Calculated properties

When Ga3AlP4 (No. 156) is calculated with DFT-PBEsol, the θ_D from the mean sound velocity is 446.1 K.
When face-centered cubic Pd is calculated with rVV10, the θ_D from the mean sound velocity is 253.8 K. Experiment gives Pd (Fm-3m) a Debye temperature of 275 K (fcc, 298 K, calorimetric).
We ran DFT-r2SCAN on IrCu (No. 187) and found that its θ_D from the mean sound velocity is 341.2 K.
We ran DFT-PBEsol on Al2PSb (No. 160) and found that its θ_D from the mean sound velocity is 359.6 K.
We ran DFT-PBEsol on α-NiS and found that its θ_D from the mean sound velocity is 283.7 K. In the lab, it shows a Debye temperature of 373 K (calorimetric, low-temperature heat capacity).
When In2AlAs3 (P3m1) is calculated with DFT-PBEsol, the θ_D from the mean sound velocity is 272.1 K.
When TiIrNiAl (No. 99) is calculated with DFT-PBEsol, the θ_D from the mean sound velocity is 389.0 K.
We ran DFT-r2SCAN on AlTi (No. 194) and found that its θ_D from the mean sound velocity is 491.2 K.
When NbVCN (P3m1) is calculated with DFT-PBEsol, the θ_D from the mean sound velocity is 767.5 K.
When AgNiSn2 (No. 164) is calculated with DFT-PBEsol, the θ_D from the mean sound velocity is 259.3 K.
When omega-phase Zr is calculated with DFT-PBEsol, the θ_D from the mean sound velocity is 306.0 K. Experimentally, it has a Debye temperature of 306.1 K (polycrystal, from elastic constants, from ultrasonic speeds at about 7-11 GPa).
When hexagonal VB2 is calculated with DFT-r2SCAN, the θ_D from the mean sound velocity is 1164 K. When it is measured, the Debye temperature is 880 K.
When Zr2CB (P-3m1) is calculated with DFT-PBEsol, the θ_D from the mean sound velocity is 588.4 K.
When CsAu3S2 (No. 164) is calculated with DFT-PBEsol, the θ_D from the mean sound velocity is 92.35 K.
When HgMgS2 (R3m) is calculated with DFT-PBEsol, the θ_D from the mean sound velocity is 211.4 K.
When NbMo3 (No. 123) is calculated with DFT-PBEsol, the θ_D from the mean sound velocity is 443.2 K.